Computed values

Crystal & Space group & Theory & Result & experimental value \\
\hline
monoclinic In$_{6}$S$_{7}$ & P2$_{1}$/m & optB88-vdW & E$_{form}$ -0.60 eV/atom & - \\
Ba2CoWO6 & Fm-3m & DFT-PBE & lattice parameter a 8.154 Å & a = 8.106 Å (cubic double perovskite, rock-salt ordered, 300 K, neutron powder diffraction) \\
orthorhombic NbNi$_{3}$ & Pmmn & r2SCAN0 & lattice parameter a 4.198 Å; lattice constant b 4.997 Å; c-axis lattice parameter 4.474 Å & a = 4.26, b = 5.116, c = 4.565 Å (diffraction, on the paper's own axes) \\
H-phase Ti$_{2}$AlC & - & DFT-PBE & compression modulus 137 GPa & bulk modulus 144 GPa (polycrystal, ultrasonic speeds of sound) \\